Computed values

Ga₂InP₂As (space group I-4m2) by HSE06 -> theoretical minimum direct energy gap 1.604 eV
GaAl2N3 (space group I-4m2), at 1.5 GPa by HSE06 -> theoretical minimum direct energy gap 4.639 eV; vs experiment: GaAl2N3 (alloy, P63mc): band gap 4.87 eV (film, optical transmittance and reflectance)